{"compound": "NaRbTe", "space_group": "P-62m", "method": "r2SCAN", "calculated direct gap E_g,dir [eV]": 1.475}
{"compound": "indium gallium aluminum antimonide InGa2Al3Sb6", "space_group": "P3m1", "system": "at 3 GPa", "method": "HSE06", "calculated direct gap E_g,dir [eV]": 0.967}
{"compound": "MgZn4S3Te2", "space_group": "Imm2", "system": "+2% uniaxial strain along [100], other dimensions held", "method": "PBEsol", "calculated direct gap E_g,dir [eV]": 1.089}
{"compound": "cesium rubidium tin oxide CsRbSn2O3", "space_group": "R-3m", "system": "at 3 GPa", "method": "PBEsol", "calculated direct gap E_g,dir [eV]": 0.648}
{"compound": "elpasolite K2LiAlH6", "system": "at 3 GPa", "method": "rev-vdW-DF2", "calculated direct gap E_g,dir [eV]": 3.427}
{"compound": "lead cadmium telluride PbCd5Te6", "space_group": "R3", "method": "mBJ", "calculated direct gap E_g,dir [eV]": 1.877}
{"compound": "KH2I", "space_group": "Pmmn", "method": "EV93", "calculated direct gap E_g,dir [eV]": 4.710}
{"compound": "Al3In3P4As2", "space_group": "P3m1", "method": "HSEsol", "calculated direct gap E_g,dir [eV]": 1.564}
{"compound": "KNa2ZnH5", "space_group": "Immm", "system": "-1.5% biaxial strain in the (001) plane, other dimensions held", "method": "PBEsol", "calculated direct gap E_g,dir [eV]": 1.682}
{"compound": "vacancy-ordered double perovskite Cs2PtI6", "method": "HSE06", "calculated direct gap E_g,dir [eV]": 1.543, "observed": "optical gap = 1.3 eV (powder, UV-vis-NIR with integrating sphere)"}
{"compound": "yttrium indium nitride YInN2", "space_group": "I4_1/amd", "method": "HSE06", "calculated direct gap E_g,dir [eV]": 2.393}
{"compound": "intermetallic ZrFeIrIn", "space_group": "F-43m", "method": "HSE06", "calculated direct gap E_g,dir [eV]": 1.010, "arithmetic mean of the Voigt and Reuss shear moduli [GPa]": 115.6, "Hill-averaged Young's modulus [GPa]": 288.8, "single-crystal elastic constant C11 [GPa]": 309.4, "single-crystal elastic constant C12 [GPa]": 133.3, "single-crystal elastic constant C44 [GPa]": 138.7}
{"compound": "GaAl2SbAs2", "space_group": "Imm2", "method": "MN12-SX", "calculated direct gap E_g,dir [eV]": 1.716}
{"compound": "TeSe3O12", "space_group": "P2", "system": "+3% shear strain between [001] and [010]", "method": "WC", "calculated direct gap E_g,dir [eV]": 1.031}
{"compound": "LiRhS2", "space_group": "P-3m1", "system": "+4.5% shear strain between [0001] and [1-100]", "method": "r2SCAN", "calculated direct gap E_g,dir [eV]": 1.322}
{"compound": "gallium scandium indium nitride GaSc3InN5", "space_group": "Imm2", "method": "MGGAC", "calculated direct gap E_g,dir [eV]": 1.854}